DFT results

crystal & space group & functional & remark & highest phonon wavenumber at q = 0 (without LO–TO splitting) [cm-1] & experiment \\
\hline
AgGaTe2 & I-42d & optB86b-vdW & without LO-TO splitting & 196 & - \\
rock salt SrO & - & r²SCAN+D4 & without LO-TO splitting & 217 & highest zone-centre phonon 224.2 cm⁻¹ (TO mode) \\
rhombohedral Sb2Te3 & - & HSEsol & without LO-TO splitting & 178 & highest zone-centre phonon 165 cm⁻¹ (rhombohedral, Raman spectroscopy) \\
cubic SiP2O7 & Pa-3 & rev-vdW-DF2 & without LO-TO splitting & 1313 & highest zone-centre phonon 1234 cm⁻¹ (cubic, polycrystal, Ag mode, Raman spectroscopy) \\
scheelite SrWO4 & I41/a & BEEF-vdW & without LO-TO splitting & 898 & highest zone-centre phonon 921 cm⁻¹ (room-temperature Raman scattering) \\
orthorhombic Nb3KO8 & Cmcm & LAK & without LO-TO splitting & 989 & - \\
rock salt CoO & - & LDA & without LO-TO splitting & 376 & highest zone-centre phonon 363.1 cm⁻¹ (distorted rocksalt, antiferromagnetic, single crystal, 8 K, infrared reflectivity) \\
alpha-KHF2 & I4/mcm & PET-OMAD, harmonic, on a structure that the potential relaxed and DFT didn't & without LO-TO splitting & 1633 & highest zone-centre phonon 1450 cm⁻¹ (infrared absorption between 90 and 293 K) \\
spinel Ti2LiO4 & Fd-3m & r²SCAN+D3 & without LO-TO splitting & 645 & Ti2LiO4 (Fd-3m): highest zone-centre phonon 625 cm⁻¹ (at 294 K, by Raman scattering, on a single-crystalline film) \\
cubic MoAg2O4 & Fd-3m & r²SCAN+rVV10 & without LO-TO splitting & 867 & highest zone-centre phonon 873 cm⁻¹ (powder, micro-Raman) \\
tetragonal Mn3O4 & I4_1/amd & LAK & without LO-TO splitting & 634 & highest zone-centre phonon 660 cm⁻¹ (tetragonal spinel, single crystal, 300 K, Raman scattering) \\
tetragonal Pd2EuSi2 & I4/mmm & r²SCAN+rVV10 & without LO-TO splitting & 367 & highest zone-centre phonon 339 cm⁻¹ (tetragonal ThCr2Si2-type, single crystal, 300 K, Raman scattering) \\
monoclinic Ga2S3 & Cc & SCAN & without LO-TO splitting & 405 & highest zone-centre phonon 411 cm⁻¹ (powder, infrared spectroscopy) \\
Na2Ti3O7 & P21/m & PET-OMat, harmonic, on a structure that the potential relaxed and DFT didn't & without LO-TO splitting & 882 & - \\
scheelite-type MoSrO4 & I4_1/a & r²SCANh & without LO-TO splitting & 922 & highest zone-centre phonon 886 cm⁻¹ (powder, FT-Raman) \\
wurtzite CdS & P6_3mc & BLYP & without LO-TO splitting & 266 & CdS (F-43m): highest zone-centre phonon 246 cm⁻¹ (film, 4.1 nm, 100 K, in situ resonant Raman) \\
zircon-type VNdO4 & - & LAK & without LO-TO splitting & 897 & highest zone-centre phonon 871.1 cm⁻¹ (Raman) \\
rock-salt PbTe & Fm-3m & PBE0 & negative for an imaginary frequency, though too near zero to be told from a real one; without LO-TO splitting & -14 & highest zone-centre phonon 31.7 cm⁻¹ (a transverse optical mode, at 300 K) \\
TbPO4 & I41/amd & SCAN & without LO-TO splitting & 1061 & highest zone-centre phonon 1048 cm⁻¹ (295 K, micro-Raman) \\
1T-PtS2 & P-3m1 & optB88-vdW & without LO-TO splitting & 324 & PtS2 (P-3m1): highest zone-centre phonon 343 cm⁻¹ (film, Raman) \\
hexagonal CuS & - & AM05 & without LO-TO splitting & 452 & CuS (hexagonal covellite, P63/mmc): highest zone-centre phonon 474.6 cm⁻¹ (powder, nanostructure, Raman spectroscopy) \\
NaCl-type SrSe & - & revPBE+D3 & without LO-TO splitting & 141 & zone-centre TO phonon 141 cm⁻¹ \\
cubic CoSb3 & Im-3 & vdW-DF3-opt2 & without LO-TO splitting & 263 & highest zone-centre phonon 275 cm⁻¹ (skutterudite, highest infrared-active F_u mode, far-infrared spectroscopy) \\
rock salt NaBr & Fm-3m & B3LYP & without LO-TO splitting & 115 & NaBr (Fm-3m): highest zone-centre phonon 135 cm⁻¹ (film, far-infrared transmission) \\
Al2MgO4 spinel & Fd-3m & PET-MAD, harmonic, on a structure that the potential relaxed and DFT didn't & without LO-TO splitting & 767 & highest zone-centre phonon 782 cm⁻¹ (cubic spinel, single crystal, Raman spectroscopy) \\
inverse spinel Fe2NiO4 & Imma & revPBE & without LO-TO splitting & 584 & Fe2NiO4 (inverse spinel, Fd-3m): highest zone-centre phonon 704 cm⁻¹ (single crystal, 300 K, polarized Raman spectroscopy) \\
HgTe & F-43m & HSE06 & without LO-TO splitting & 104 & HgTe (zinc blende, F-43m): highest zone-centre phonon 116 cm⁻¹ (film, 1.5 K, resonant Raman scattering) \\
cubic ZrO2 & Fm-3m & LAK & without LO-TO splitting & 564 & ZrO2 (monoclinic, P21/c): highest zone-centre phonon 757 cm⁻¹ (highest Raman-active mode, Raman spectroscopy) \\
tetragonal BiOCl & P4/nmm & PET-OMat, harmonic, on a structure that the potential relaxed and DFT didn't & without LO-TO splitting & 480 & - \\
hexagonal Be & P6_3/mmc & PBEsol, harmonic, on the crystal relaxed again in that & without LO-TO splitting & 698 & - \\
zinc blende AlP & F-43m & PET-MAD, harmonic, on a structure that the potential relaxed and DFT didn't & without LO-TO splitting & 433 & zone-centre TO phonon 439.4 cm⁻¹ (zincblende, single crystal) \\
NaCl-type BaSe & - & r²SCAN+D3 & without LO-TO splitting & 110 & highest zone-centre phonon 100 cm⁻¹ (infrared reflection TO mode) \\